DFT results

compound & symmetry & case & functional & result & experiment \\
\hline
orthorhombic Ru$_{2}$Rh$_{3}$CoAl$_{6}$ & #47 & -1% uniaxial strain along [001] & GGA-PBE & a-axis length 3.008 angstrom; lattice parameter b 4.209 angstrom; c-axis lattice parameter 12.48 angstrom; calculated density 7.692 g/cm3; ⟨d$_{NN}$⟩ 2.548 angstrom; minimum first-shell coordination distance d$_{min}$ of Rh 2.506 angstrom & - \\
hexagonal diamond silicon & #194 & -1.2% uniaxial strain along [1-100] & GGA-PBEsol & a-axis length 3.795 angstrom; c-axis lattice parameter 6.336 angstrom; calculated density 2.343 g/cm3; ⟨d$_{NN}$⟩ 2.336 angstrom; minimum first-shell coordination distance d$_{min}$ of Si 2.336 angstrom; first-shell Si bond distance (max.) 2.364 angstrom & unstrained Si (Si(IV), hexagonal hP4, P63/mmc): a = 3.8, c = 6.28 Å (293 K, metastable phase); unstrained Si (phase not stated): density 2.33 g/cm³ (77 K) \\
Sr2HfSnO6 & P4/mmm & at 5 GPa & GGA-PBEsol & a-axis length 4.051 angstrom; c-axis lattice parameter 8.047 angstrom; calculated density 7.149 g/cm3; ⟨d$_{NN}$⟩ 2.181 angstrom; minimum first-shell coordination distance d$_{min}$ of Sr 2.842 angstrom; first-shell Sr bond distance (max.) 2.868 angstrom & - \\
trigonal PtBi$_{2}$ (platinum dibismuthide) & #157 & -2% biaxial strain in the (0001) plane & GGA-PBE & a-axis length 6.544 angstrom; c-axis lattice parameter 6.481 angstrom; calculated density 12.71 g/cm3; ⟨d$_{NN}$⟩ 2.821 angstrom; minimum first-shell coordination distance d$_{min}$ of Pt 2.787 angstrom; first-shell Pt bond distance (max.) 2.945 angstrom & unstrained PtBi2 (pyrite, Pa-3): density 13.526 g/cm³ (298 K); unstrained PtBi2 (trigonal layered, P31m): a = 6.571, c = 6.159 Å (single crystal) \\
RuPtGeSi & P21 & -0.75% biaxial strain in the (010) plane & GGA-PBE & a-axis length 4.829 angstrom; lattice parameter b 4.876 angstrom; c-axis lattice parameter 4.855 angstrom; calculated density 11.53 g/cm3; ⟨d$_{NN}$⟩ 2.524 angstrom; minimum first-shell coordination distance d$_{min}$ of Pt 2.507 angstrom & - \\
monoclinic SiC (silicon carbide) & #8 & - & GGA-PBE & a-axis length 17.11 angstrom; lattice parameter b 2.965 angstrom; c-axis lattice parameter 4.357 angstrom; calculated density 3.106 g/cm3; ⟨d$_{NN}$⟩ 1.828 angstrom; interaxial angle β in the conventional cell 104.1 degrees & SiC (6H, P63mc): density 3.22 g/cm³ (ceramic, 298 K, hot-pressed SiC-N grade, minor sintering additives, about 0.6 wt% O) \\
monoclinic CoNi$_{4}$Si$_{10}$ & #12 & +1.5% uniaxial strain along [010] & GGA-PBE & a-axis length 12.68 angstrom; lattice parameter b 3.891 angstrom; c-axis lattice parameter 9.357 angstrom; calculated density 4.782 g/cm3; ⟨d$_{NN}$⟩ 2.331 angstrom; minimum first-shell coordination distance d$_{min}$ of Si 2.314 angstrom & - \\
AgIn & P4/mmm & - & GGA-PBE & a-axis length 3.157 angstrom; c-axis lattice parameter 4.237 angstrom; calculated density 8.757 g/cm3; ⟨d$_{NN}$⟩ 3.078 angstrom & - \\
monoclinic ordered Ga$_{0.5}$Al$_{1.5}$O$_{3}$ & #8 & -2% biaxial strain in the (100) plane & GGA-PBE & a-axis length 12.32 angstrom; lattice parameter b 2.924 angstrom; c-axis lattice parameter 5.607 angstrom; calculated density 4.158 g/cm3; ⟨d$_{NN}$⟩ 1.798 angstrom; minimum first-shell coordination distance d$_{min}$ of Ga 1.924 angstrom & - \\
IrPtCu9Al & Imm2 & - & LDA & a-axis length 3.663 angstrom; lattice parameter b 7.215 angstrom; c-axis lattice parameter 10.75 angstrom; calculated density 11.53 g/cm3; ⟨d$_{NN}$⟩ 2.514 angstrom; minimum first-shell coordination distance d$_{min}$ of Pt 2.554 angstrom & - \\
monoclinic Cd$_{4}$HfSnO$_{8}$ & #10 & - & r²SCAN & a-axis length 5.571 angstrom; lattice parameter b 3.208 angstrom; c-axis lattice parameter 10.09 angstrom; calculated density 8.059 g/cm3; ⟨d$_{NN}$⟩ 2.133 angstrom; interaxial angle β in the conventional cell 90.90 degrees & - \\
FeBr2 & - & sheet & r²SCAN & a-axis length 3.726 angstrom; ⟨d$_{NN}$⟩ 2.613 angstrom; thickness excluding van der Waals radii 2.968 angstrom & - \\
orthorhombic MgEuCoAl$_{3}$ & #51 & - & PBE+U & a-axis length 7.593 angstrom; lattice parameter b 4.185 angstrom; c-axis lattice parameter 7.295 angstrom & - \\
tetragonal In$_{6}$P$_{3}$As$_{2}$Sb & #115 & - & GGA-PBEsol & a-axis length 4.284 angstrom; c-axis lattice parameter 18.16 angstrom; calculated density 5.249 g/cm3; ⟨d$_{NN}$⟩ 2.599 angstrom; minimum first-shell coordination distance d$_{min}$ of Sb 2.765 angstrom; first-shell Sb bond distance (max.) 2.765 angstrom & - \\
FeCoPd & P3m1 & -2% uniaxial strain along [0001] & GGA-PBEsol & a-axis length 2.655 angstrom; c-axis lattice parameter 6.050 angstrom; calculated density 9.944 g/cm3; ⟨d$_{NN}$⟩ 2.452 angstrom; minimum first-shell coordination distance d$_{min}$ of Fe 2.376 angstrom; first-shell Fe bond distance (max.) 2.655 angstrom & - \\
rhombohedral Zr$_{2}$GeSiO$_{8}$ & #160 & at 1.5 GPa & GGA-PBE & a-axis length 5.919 angstrom; c-axis lattice parameter 29.11 angstrom; calculated density 2.319 g/cm3; ⟨d$_{NN}$⟩ 1.727 angstrom; minimum first-shell coordination distance d$_{min}$ of Si 1.629 angstrom; first-shell Si bond distance (max.) 1.636 angstrom & - \\
orthorhombic Si$_{4}$C$_{3}$Ge & #25 & - & rev-vdW-DF2 & a-axis length 2.834 angstrom; lattice parameter b 3.037 angstrom; c-axis lattice parameter 12.84 angstrom; calculated density 3.321 g/cm3; ⟨d$_{NN}$⟩ 1.972 angstrom & - \\
Mg2Zn3O5 & Imm2 & +2% uniaxial strain along [100] & GGA-PBEsol & a-axis length 3.297 angstrom; lattice parameter b 16.15 angstrom; c-axis lattice parameter 4.474 angstrom; calculated density 4.527 g/cm3; ⟨d$_{NN}$⟩ 1.974 angstrom; minimum first-shell coordination distance d$_{min}$ of O 1.972 angstrom & - \\
orthorhombic Nb$_{5}$MoN$_{6}$ & #38 & +1% uniaxial strain along [010] & GGA-PBE & a-axis length 5.551 angstrom; lattice parameter b 2.998 angstrom; c-axis lattice parameter 15.38 angstrom; calculated density 8.365 g/cm3; ⟨d$_{NN}$⟩ 2.194 angstrom; minimum first-shell coordination distance d$_{min}$ of Nb 2.187 angstrom & - \\
orthorhombic TiVGe$_{2}$Si$_{2}$ & #22 & -0.8% uniaxial strain along [100] & GGA-PBE & a-axis length 4.789 angstrom; lattice parameter b 8.351 angstrom; c-axis lattice parameter 8.616 angstrom; calculated density 5.787 g/cm3; ⟨d$_{NN}$⟩ 2.554 angstrom; minimum first-shell coordination distance d$_{min}$ of Si 2.546 angstrom & - \\
Pt2GeSi & Pmc21 & +1.2% uniaxial strain along [001] & GGA-PBEsol & a-axis length 3.646 angstrom; lattice parameter b 5.980 angstrom; c-axis lattice parameter 5.727 angstrom; calculated density 13.06 g/cm3; ⟨d$_{NN}$⟩ 2.439 angstrom; minimum first-shell coordination distance d$_{min}$ of Ge 2.497 angstrom & - \\
monoclinic Li$_{3}$V$_{3}$S$_{5}$Se & #8 & +1.5% biaxial strain in the (001) plane & GGA-PBEsol & a-axis length 17.39 angstrom; lattice parameter b 3.347 angstrom; c-axis lattice parameter 6.202 angstrom; calculated density 3.800 g/cm3; ⟨d$_{NN}$⟩ 2.379 angstrom; minimum first-shell coordination distance d$_{min}$ of S 2.237 angstrom & - \\
orthorhombic ordered Ge$_{0.875}$Si$_{0.125}$ & #25 & +1.5% biaxial strain in the (100) plane & GGA-PBEsol & a-axis length 3.975 angstrom; lattice parameter b 8.117 angstrom; c-axis lattice parameter 5.728 angstrom; calculated density 4.820 g/cm3; ⟨d$_{NN}$⟩ 2.451 angstrom; minimum first-shell coordination distance d$_{min}$ of Si 2.432 angstrom & - \\
orthorhombic FeCo$_{3}$ & #47 & -1% uniaxial strain along [010] & GGA-PBEsol & a-axis length 2.478 angstrom; lattice parameter b 3.440 angstrom; c-axis lattice parameter 4.953 angstrom; calculated density 9.150 g/cm3; ⟨d$_{NN}$⟩ 2.443 angstrom; minimum first-shell coordination distance d$_{min}$ of Fe 2.467 angstrom & - \\
In5Bi3 & I4/mcm & -1.5% uniaxial strain along [110] & GGA-PBE & a-axis length 8.382 angstrom; c-axis lattice parameter 13.46 angstrom; calculated density 8.439 g/cm3; ⟨d$_{NN}$⟩ 3.267 angstrom; minimum first-shell coordination distance d$_{min}$ of In 3.183 angstrom; first-shell In bond distance (max.) 3.938 angstrom & unstrained In5Bi3 (tetragonal, I4/mcm): a = 8.544, c = 12.68 Å \\
monoclinic ordered Ge$_{1.5}$Si$_{1.5}$N$_{4}$ & #5 & -1.6% biaxial strain in the (001) plane & GGA-PBEsol & a-axis length 9.219 angstrom; lattice parameter b 6.535 angstrom; c-axis lattice parameter 6.555 angstrom; calculated density 4.816 g/cm3; ⟨d$_{NN}$⟩ 1.751 angstrom; minimum first-shell coordination distance d$_{min}$ of N 1.723 angstrom & - \\
La2Ag2Ti3O10 & I4/mmm & at 10 GPa & LDA & a-axis length 3.746 angstrom; c-axis lattice parameter 27.03 angstrom; calculated density 6.981 g/cm3; ⟨d$_{NN}$⟩ 1.951 angstrom; minimum first-shell coordination distance d$_{min}$ of O 1.719 angstrom; first-shell O bond distance (max.) 1.929 angstrom & La2Ag2Ti3O10 (I4/mmm) at ambient pressure: a = 3.825, c = 28.884 Å (diffraction) \\
orthorhombic TaRu$_{2}$IrO$_{8}$ & #44 & at 10 GPa & r²SCAN & a-axis length 6.361 angstrom; lattice parameter b 6.477 angstrom; c-axis lattice parameter 6.127 angstrom; calculated density 9.253 g/cm3; ⟨d$_{NN}$⟩ 1.945 angstrom & - \\
orthorhombic TaVCN & #25 & - & r²SCAN & a-axis length 2.767 angstrom; lattice parameter b 2.909 angstrom; c-axis lattice parameter 9.963 angstrom; calculated density 10.68 g/cm3; ⟨d$_{NN}$⟩ 2.148 angstrom; minimum first-shell coordination distance d$_{min}$ of Ta 2.184 angstrom & - \\
tetragonal Ba$_{2}$VNbO$_{6}$ & #123 & - & GGA-PBEsol & a-axis length 4.018 angstrom; c-axis lattice parameter 8.028 angstrom; calculated density 6.592 g/cm3; ⟨d$_{NN}$⟩ 2.154 angstrom; minimum first-shell coordination distance d$_{min}$ of V 2.009 angstrom; first-shell V bond distance (max.) 2.023 angstrom & - \\
hexagonal Hf$_{2}$N$_{2}$S & #194 & - & GGA-PBEsol & a-axis length 3.557 angstrom; c-axis lattice parameter 12.63 angstrom; calculated density 10.01 g/cm3; ⟨d$_{NN}$⟩ 2.234 angstrom; minimum pair distance r$_{min}$ around Hf sites 2.099 angstrom & - \\
FeNiS4 & P2/m & -0.5% uniaxial strain along [100] & LDA & a-axis length 4.423 angstrom; lattice parameter b 3.394 angstrom; c-axis lattice parameter 5.367 angstrom; calculated density 5.006 g/cm3; ⟨d$_{NN}$⟩ 2.181 angstrom; minimum first-shell coordination distance d$_{min}$ of S 2.110 angstrom & - \\